DFT results

When cadmium strontium tungsten oxide (Cd₂SrWO₆) in C2/m is calculated with HSE06 (remark: doubtful), the hole effective mass (harmonic mean over directions) is 1.982 m₀. We ran HLE17 on W3CuAl2 in P2/m (on the lattice of Ti3CuAl2) and found that its density of states N(E) averaged over approximately EF ± 0.2 eV is 0.695 states/eV per atom. When CaMgTe2 in P-4m2 is calculated with PET-OMat-S (machine-learned potential) (remark: doubtful: the cell and its end members may not have kept one structure), the ΔE_mix vs. F4̄3m MgTe and F4̄3m CaTe is 22.29 meV per atom. When intermetallic Fe₄Al₃ in I4/mmm (+1.5% uniaxial strain along [001]) is calculated with r2SCAN, the wavenumber of the lowest-lying optical phonon at the Brillouin zone centre (negative if imaginary) is 133.0 cm⁻¹. When intermetallic Mo₃Sn in P4/mmm is calculated with r2SCAN, the ΔEf is 0.29 eV atom⁻¹. When Nb₃TaAs₂P₂ in Cm is calculated with PBEsol, the V/N is 16.3 Å^3/atom. We ran HSEsol on WV in Pm-3m and found that its V/N is 14.0 Å^3/atom. We ran PBEsol on wolframite-type scandium niobate in P2/c and found that its ε(0) is 26.7. When Lu₂SbTe in R3m (on the lattice of Y2SbTe) is calculated with rSCAN, the density of states N(E) averaged over approximately EF ± 0.2 eV is 0.574 states/eV per atom and the average electron speed at the Fermi level is 3.652 10⁵ m/s. When GaAl4P5 in I-4m2 is calculated with MACE-MPA-0 (machine-learned potential), the isotropic shear modulus μ (Hill approximation) is 43.68 GPa, the Young's modulus (Voigt–Reuss–Hill average) is 113.2 GPa, the elastic stiffness c11 is 162.1 GPa, the elastic stiffness c12 is 40.41 GPa, the elastic stiffness c13 is 74.75 GPa and the elastic stiffness c33 is 128.7 GPa. We ran PET-OMat-S (machine-learned potential) on intermetallic Mo₃Ir in P2/m and found that its ΔEf is 0.03 eV atom⁻¹. As measured, MgO (Fm-3m) has a volume of 9.28 Å³/atom (77 K, diffraction). When MgO in F-43m is calculated with r2SCAN, the V/N is 11.9 Å^3/atom. We ran r2SCAN on hexagonal vanadium diboride (+1.5% shear strain between [0001] and [1-100]) and found that its density of states N(E) averaged over approximately EF ± 0.2 eV is 0.383 states/eV per atom, its average electron speed at the Fermi level is 5.098 10⁵ m/s, its strain energy is 1.246 meV per atom and its shearing stress is 3.478 GPa. We ran HSE06 on intermetallic CaPdGa₂Sn in I4mm and found that its bulk modulus K is 71 GPa. We ran r2SCAN on tantalum palladium silicide (TaPd₃Si₂) in P4/mmm and found that its V/N is 14.6 Å^3/atom. When BTeF in R3m is calculated with rev-vdW-DF2, the wavenumber of the lowest-lying optical phonon at the Brillouin zone centre (negative if imaginary) is 181.3 cm⁻¹.